Simulation summary

formula & space group & system & theory & remark & result & experiment \\
\hline
triclinic Cu$_8$NiGa$_7$O$_{16}$ & P1 & - & r2SCAN & - & formation energy -1.28 eV/atom & - \\
monoclinic Ni$_8$Ir$_2$Ge & C2/m & - & r2SCAN & - & atomic volume 11.5 Å³/atom & - \\
orthorhombic Ac$_4$GeTe$_3$(010) surface & Cmmm & - & LDA & - & surface energy σ 0.59 J/m^2 & - \\
monoclinic Pr$_4$Sb$_3$Se & P2/c & - & r2SCAN & 4f moments left out & magnetization M 0.00 μB per atom & - \\
rhombohedral barium zirconium oxide & R-3 & - & r2SCAN & - & atomic volume 16.4 Å³/atom & BaZrO3 (Pm-3m): volume = 14.73 Å³/atom (diffraction) \\
YNi4Zn8 & I4/mmm & (100) surface, slab: large & RPBE & - & RPBE ΔE$_{ads}$(*H) -0.27 eV; RPBE ΔE$_{ads}$(*S) -2.26 eV; hydrogen adsorption energy minus sulfur adsorption energy calculated with the RPBE functional 1.99 eV & - \\
tetragonal BeAl$_2$Te$_4$ & I-4 & - & HSE06 & - & magnetization M 0.00 μB per atom & - \\
triclinic Sr$_{13}$Ir$_2$ & P-1 & - & r2SCAN & - & atomic volume 49.0 Å³/atom & - \\
Sn15GeS32 & R-3m & - & r2SCANh & - & atomic volume 23.3 Å³/atom & - \\
cubic MgAuIn(111) surface & F-43m & - & r2SCAN+rVV10 & - & surface energy σ 0.93 J/m^2 & - \\
orthorhombic La$_3$NS$_3$ & Pnma & - & evGW0 from r2SCAN & - & minimum direct band gap (evGW0) 2.50 eV & - \\
rhombohedral Sr$_3$Bi$_2$Se$_6$ & R-3m & - & HSE06+D3 & - & atomic volume 28.3 Å³/atom & - \\
cubic ordered Ga$_{0.875}$Al$_{0.125}$Sb & F-43m & neutral aluminum vacancy ($\mathrm{V_{Al}}$), Al-rich chemical potentials & r2SCAN+rVV10 & - & E$_{form}$ 2.21 eV & - \\
rosiaite-type calcium metaantimonate & - & - & G₀W₀@r2SCAN & - & calculated fundamental band gap from G₀W₀ 5.59 eV & band gap = 5.0 eV (powder, optical) \\
V2O5 & Pmmn & (001) surface & r2SCAN & - & ionisation energy 9.08 eV & - \\
CsCu3S2 & C2/m & - & r2SCAN & - & ρ$_{calc}$ 5.47 g/cm³; E$_{compound}$ − E$_{competing}$ phases 51 meV/atom; atomization energy per atom 3.61 eV/atom & - \\
B20 rhodium monosilicide & - & - & derived from r2SCAN, and from the RPA on the lowest face (on RPBE's orbitals, with r2SCAN's relaxation) & - & shear modulus times atomic spacing, normalized by the random-phase approximation (RPA) surface energy 12.1 & - \\
Hg3BeTe4 & I-42m & (102) surface & r2SCAN+rVV10 & - & surface energy σ 0.31 J/m^2 & - \\
orthorhombic Fe$_5$Co & Cmmm & - & r2SCAN & - & ρ$_{calc}$ 8.10 g/cm³; E$_{compound}$ − E$_{competing}$ phases 5 meV/atom; atomization energy per atom 4.76 eV/atom; DOS at the Fermi level 0.54 per eV per atom & - \\
Cu3MgFe2O8 & R-3m & (10-14) surface & r2SCAN+U+rVV10 & - & surface energy σ 1.65 J/m^2 & - \\
HfZn4 & I4/m & - & r2SCAN & - & calculated bandgap 0.00 eV & - \\
orthorhombic V$_5$AlC$_2$(103) surface & Immm & - & r2SCAN & - & workfunction 4.93 eV & - \\
Bi3InSn2Se8 & C2/m & - & r2SCAN+rVV10 & - & formation energy -0.46 eV/atom & - \\
trigonal Zr$_3$Mn$_8$Al & P3m1 & - & r2SCAN & - & max. atomic moment 3.24 μ_B; μ$_{0M}$ 0.00 T; magnitude of the spin polarisation of the Fermi-level density of states 0.00 %; lowest energy among non-FM spin configurations, referenced to FM -185 meV per magnetic atom & - \\